Crystal  Space group  Case  Theory  Remark  Result  measured
LiORb  Pnma, No. 62  -  PBEsol  -  cell parameter a 6.477 Å; lattice parameter b 3.497 Å; length of lattice vector c 8.833 Å; crystal density 3.599 g/cc; average nearest-neighbor distance 2.205 Å; mean Rb–neighbor distance (18 nearest neighbors) 3.302 Å  a = 6.568, b = 3.518, c = 8.888 Å (diffraction, on the paper's own axes)
Mo₆S₈Sn  R3̄, No. 148  neutral H interstitial, supercell size: 30 atoms  vdW-DF-C09  doubtful  N(E) within ~0.4 eV of E_F 0.400 states/eV per atom  -
zeta′-Au₅Sn  -  Cu substituting for Au (next to 9 Au and 3 Sn), 5% Cu doping  r²SCAN  -  cell parameter a 5.087 Å; length of lattice vector c 14.61 Å; mean distance between the dopant and its 12 nearest neighbours 2.896 Å; volumetric strain based on volume per atom -1.223 %  -
Ge₃N₈Si₃  P6̄, No. 174  neutral vacant N site (next to 2 Ge and 1 Si), supercell size: 28 atoms  RPBE  doubtful  net magnetic moment of the simulation cell (spin only) 0.167 μ_B; maximum site-projected spin moment 0.049 μ_B  -
H₂LiNa  P4/mmm, No. 123  -  PBE  -  mean high-frequency relative permittivity 3.481  -
PbSiAs2  R3m  In substituting for Si, under -1.5% of biaxial strain in the (0001) plane (on the ordered crystal's own axes), 1 in 7  PBE+D3(BJ)  doubtful  net magnetic moment of the simulation cell (spin only) 0.277 μ_B; maximum site-projected spin moment 0.017 μ_B  -
β-silicon nitride  -  -  PW91  doubtful: it includes the strain energy of another functional's geometry  formation energy from the elements -1.13 eV per atom  formation enthalpy -828 kJ/mol (powder, 298.15 K, fluorine combustion calorimetry)
Cd₃Sc  P6₃/mmc, No. 194  (0001) facet, 4.8 Å thick  WC  -  work function Φ 4.05 eV  -
cubic SrSnO3  Pm-3m  -  PBEsol  -  calculated band gap 1.43 eV  SrSnO3 (Pnma): band gap 3.9 eV (powder, 295 K, UV-Vis-NIR reflectance)
zinc blende gallium(III) phosphide  -  -  PBEsol  -  atomic volume 20.6 Å³/atom  volume 20.24 Å³/atom (diffraction)
C₄Cs₄PdPt  P3̄m1, No. 164  Ba substituting for Cs (15-fold site), 25% Ba doping  HSE06  doubtful  net magnetic moment of the simulation cell (spin only) 0.994 μ_B  -
Ga₃O₆Sc  R3, No. 146  -  SevenNet-0 (machine-learned potential)  -  formation energy from the elements -2.26 eV per atom  -
carbon (C)  -  two-dimensional crystal  rSCAN  -  calculated ε(lowest unoccupied) − ε(highest occupied) 0.000 eV  -
iridium ditelluride (IrTe₂)  P3̄m1, No. 164  -  rev-vdW-DF2  doubtful  N(E) within ~0.4 eV of E_F 0.539 states/eV per atom  -
cassiterite (stannic oxide)  -  (100) facet, 7.2 Å thick  HSE06@PBE  -  E_vac − E_VBM 9.19 eV  SnO2 (rutile, P42/mnm): ionisation energy 8.5 eV
titanium orthosilicate (TiSiO₄)  Cmmm, No. 65  (010) facet, 9.4 Å thick  HSE03  -  calculated band gap 1.78 eV  -